With GGA-PBEsol, we obtain for CaTl in R-3m, #166 a volume of 27.8 Å3/atom. When CaTl (Pm-3m) is measured, the volume is 28.47 Å³/atom (diffraction).
With GGA-PBEsol, we obtain for B2 CoAl (+1% uniaxial strain along [001]) a density of states N(E) averaged over approximately EF ± 0.2 eV of 0.410 states/eV per atom, an orientationally averaged unscreened plasma frequency of 4.051 eV, a ħω_p,ab of 4.000 eV, a Drude ħω_p (c-axis component) of 4.151 eV, a directionally averaged resistivity–mean free path product of 16.72 10⁻¹⁶ Ω m² and an in-plane ρλ product of 17.67 10⁻¹⁶ Ω m².
With GGA-PBEsol, we obtain for cubic TiC a density of states N(E) averaged over approximately EF ± 0.2 eV of 0.151 states/eV per atom, an avg. Fermi velocity vF of 5.560 10⁵ m/s, a VRH shear modulus G of 190.9 GPa, a Young's modulus (Voigt–Reuss–Hill average) of 462.3 GPa, an elastic modulus C11 of 557.2 GPa and an elastic modulus C12 of 121.3 GPa. As measured, it has a shear modulus of 186 GPa (face centered cubic), a Young's modulus of 460 GPa (293 K), a C11 of 513 GPa (single crystal, 298 K) and a C12 of 113 GPa.
Calculations on bcc Li (-2.25% biaxial strain in the (111) plane) with DFT-LDA yield a density of states N(E) averaged over approximately EF ± 0.2 eV of 0.490 states/eV per atom, an avg. Fermi velocity vF of 8.122 10⁵ m/s, an orientationally averaged unscreened plasma frequency of 6.734 eV, a ħω_p,ab of 6.778 eV, a Drude ħω_p (c-axis component) of 6.644 eV and a directionally averaged resistivity–mean free path product of 9.194 10⁻¹⁶ Ω m². When unstrained Li (Im-3m) is measured, the plasma energy is 6.4 eV (Drude fit to optical data).
With GGA-PBEsol, we obtain for NaN3 in R-3m, #166 (at 2.5 GPa) a hole effective mass (harmonic mean over directions) of 2.043 m_0.
Calculations on CsAu3Se2 in P-3m1 with PET-OMat-S (machine-learned potential) yield a formation energy per atom of -0.51 eV/atom.
With DFT-LDA, we obtain for C in R-3m (-1.5% biaxial strain in the (0001) plane) a strain-induced change in total energy of 16.56 meV/atom and an average of the two in-plane principal stresses (tension taken as positive) of -20.48 GPa.
With GGA-PBEsol, we obtain for VNb3N4 in P-6m2, #187 (on the lattice of VW3N4) (remark: doubtful) an electrical resistivity at 300 K of 27.7 uOhm cm.
Calculations on NaAlSi in P4/nmm (at 4 GPa) with PET-OMAD-S (machine-learned potential) yield an elastic modulus C44 of 21.89 GPa, an isotropic Poisson ratio (VRH) of 0.290, a longitudinal sound speed in the polycrystalline material of 6.387 km s⁻¹, an aggregate shear-wave velocity VS of 3.474 km s⁻¹ and a θD from the mean sound velocity of 433.6 K. When NaAlSi (tetragonal anti-PbFCl type, P4/nmm) at ambient pressure is measured, the Debye temperature is 385 K (calorimetric, low-temperature heat capacity).
With DFT-LDA, we obtain for AlBNP in P3m1, #156 (+1% uniaxial strain along [11-20], other dimensions held) a hole effective mass (harmonic mean over directions) of 0.401 m_0, a strain-induced change in total energy of 1.319 meV/atom and a uniaxial tensile stress (negative in compression) of 3.700 GPa.
With DFT-LDA, we obtain for Rh2CuAl in P4/mmm (remark: without LO-TO splitting) a top zone-centre optical mode of 327 cm-1.
Calculations on InAlP2 in P3m1, #156 (-1.6% biaxial strain in the (0001) plane) with MACE-MPA-0 (machine-learned potential) yield a volume of 23.0 Å3/atom.
Calculations on α-MgH2 (at 5 GPa) with GGA-PBEsol yield a volume of 9.2 Å3/atom. In experiments on MgH2 (P42/mnm) at ambient pressure, the volume is 10.27 Å³/atom (diffraction).
Calculations on alpha-CsCl in Pm-3m, #221 (at 1.5 GPa) with PET-OMAD-S (machine-learned potential) yield a longitudinal sound speed in the polycrystalline material of 3.164 km s⁻¹, an aggregate shear-wave velocity VS of 1.790 km s⁻¹ and a θD from the mean sound velocity of 188.1 K. Measurements on CsCl (CsCl structure, Pm-3m) at ambient pressure find a longitudinal speed of sound of 2.839 km/s (polycrystal, derived from elastic constants and density, VRH average). Measurements on CsCl (CsCl type, Pm-3m) at ambient pressure find a transverse speed of sound of 1.594 km/s (286 K, Hill average from single-crystal constants, ultrasonic pulse). Measurements on CsCl (Pm-3m) at ambient pressure find a Debye temperature of 175 K.
With PET-OMAD-S (machine-learned potential), we obtain for MgZnS2 in P-4m2, #115 an aggregate shear-wave velocity VS of 2.740 km s⁻¹ and a θD from the mean sound velocity of 332.9 K.
With GGA-PBEsol, we obtain for SnIn2 in Fm-3m, #225 (on the lattice of AuIn2) an orientationally averaged unscreened plasma frequency of 6.314 eV and a directionally averaged resistivity–mean free path product of 16.26 10⁻¹⁶ Ω m².